Computed values

According to WC, Co₄GeSi in Pmc2₁, No. 26 has a DOS within ~0.4 eV of EF of 1.059 states/eV per atom, a spin polarization P close to the Fermi level of -6.57 % and a largest atomic spin magnetic moment of 0.385 Bohr magnetons.
At the EV93 level, Pb₂SeTe₃Zn₂ in P4̄m2, No. 115 (at 3 GPa) (remark: doubtful: so small a gap may close between the k-points) shows a median of the optical transition energies of 3.581 eV.
At the r²SCAN level, CdZn3S3Se in Cm shows a GH of 27.57 GPa, a Young's modulus (Voigt–Reuss–Hill average) of 73.04 GPa, a Poisson's ratio (Voigt–Reuss–Hill average) of 0.325, a polycrystalline P-wave velocity of 4.782 km/s and an isotropic aggregate VS of 2.437 km/s.
At the r²SCAN level, O₄Sr₃Zn in Amm2, No. 38 shows an electron effective mass of 0.40 mₑ.
According to rev-vdW-DF2, Ge₂H₂S₃ in R3̄, No. 148 (+1.5% equibiaxial strain in (0001)) (remark: doubtful: two programs disagree under rev-vdW-DF2) has a directional harmonic mean hole mass ⟨1/mh*⟩⁻¹ of 6.463 mₑ.
At the HSE06 level, Y2ZnIn in P4/mmm shows a calculated band gap of 0.0 eV.
At the HSE06 level, titanium in Pm3̄n, No. 223 shows a magnetization M of 1.0 Bohr magnetons per atom.
At the HSE06 level, AgInSeTe in R3m, No. 160 (+2.4% equibiaxial strain in (0001)) shows a DOS within ~0.2 eV of EF of 0.173 states/eV per atom.
At the BEEF-vdW level, Co₅Cu₃ in Pmm2, No. 25 shows a calculated band gap of 0.0 eV.
At the PET-OMAD-S (machine-learned potential) level, MgSe₂Zn in Cm, No. 8 (ordered variant in Cm) shows a B0 of 53 GPa.
According to r²SCAN+D3(BJ), Hf₄O₄S₃Te in Pmm2, No. 25 has a ΔEf of -2.7 eV per atom.
According to GGA-PBEsol, PdRu₆ in R3̄m, No. 166 has a DOS within ~0.2 eV of EF of 1.111 states/eV per atom, a GH of 178.3 GPa, a Young's modulus (Voigt–Reuss–Hill average) of 450.1 GPa, an elastic modulus C11 of 603.4 GPa, an elastic modulus C12 of 203.5 GPa and an elastic modulus C13 of 153.5 GPa.
At the r²SCAN level, L10 PtV shows a volume per atom of 14 Å³ per atom. Measurements on PtV (P4/mmm) find a volume of 14.08 Å³/atom (diffraction).
At the HSE06 level, AgCdAlTe3 in Cm (+1.6% biaxial strain in the (001) plane) (remark: doubtful) shows a directional harmonic mean hole mass ⟨1/mh*⟩⁻¹ of 0.292 mₑ.
At the HSE06 level, Ca₈Ni₃Pt in Pm, No. 6 shows a calculated band gap of 0.0 eV.
According to PET-OMAD-S (machine-learned potential), Cu2SnSeS2 in Cc has a ΔEf of -0.3 eV per atom.
According to HSE06, AsP₂Sr in P1̄, No. 2 (cell parameters taken from BaAsP₂) has a calculated band gap of 1.2 eV.
According to GGA-PBEsol, IrNdP in I4₁md, No. 109 has a cell parameter a of 4.013 angstrom, a unit-cell edge length c of 14.18 angstrom, a volumetric mass density of 10.69 g/cm³ and a mean distance to the closest neighbouring atom of 2.574 angstrom. As measured, it has a = 4.065, c = 14.221 Å (X-ray diffraction).
At the SevenNet-l3i5 (machine-learned potential) level, Ca₂CdCuO₄ in Cmmm, No. 65 shows a volume per atom of 13 Å³ per atom.
At the LDA+SOC level, Nb2TaMo in Fm-3m (on the lattice of Nb2WMo) shows a DOS within ~0.2 eV of EF of 1.011 states/eV per atom and an average Fermi velocity of 6.107 10⁵ m/s.
According to GGA-PBEsol, Y6Rh2Al5InGe4 in Amm2 has a volume per atom of 20 Å³ per atom.
At the GGA-PBEsol level, RhBiSe in P213 (+3% biaxial strain in the (111) plane) shows a volume per atom of 21 Å³ per atom.
At the BLYP level, Cd₂Fe₃Ti in P4/mmm, No. 123 (cell parameters taken from TiFe₃Al₂) shows a calculated band gap of 0.0 eV.
At the r²SCAN level, PbCd4S3Se2 in C2/m shows a cell parameter a of 13.26 angstrom, a lattice parameter b of 3.985 angstrom, a unit-cell edge length c of 9.808 angstrom, a volumetric mass density of 6.695 g/cm³, a mean distance to the closest neighbouring atom of 2.754 angstrom and a conventional unit-cell parameter β of 119.3 deg.
At the SevenNet-l3i5 (machine-learned potential) level, Cr₃NNi in P4̄m2, No. 115 (remark: doubtful) shows a ΔEf of -0.2 eV per atom.
According to AM05, C₂Hf₃Sb in P6₃/mmc, No. 194 has a calculated band gap of 0.0 eV.
At the r²SCAN level, BiHf₂N in R3m, No. 160 shows a volume per atom of 17 Å³ per atom.
At the HSEsol level, AlCl₆Ni in C2/m, No. 12 (+1.5% equibiaxial strain in (100)) shows a calculated band gap of 1.0 eV.
According to HSE06, CsGdS₂ in R3̄m, No. 166 has a calculated band gap of 2.8 eV.
At the MACE-MPA-0 (machine-learned potential) level, TaPtSi in Pnma (-0.75% biaxial strain in the (001) plane) shows a volume per atom of 15 Å³ per atom.
At the PET-MAD-S 1.6 (machine-learned potential) level, Cs4TlSb3 in Pmm2 shows a ΔEf of -0.5 eV per atom.
According to GGA-PBEsol, lanthanum monogermanide in P6₃/mmc, No. 194 (wurtzite input cell) (remark: doubtful) has an average Fermi velocity of 2.807 10⁵ m/s.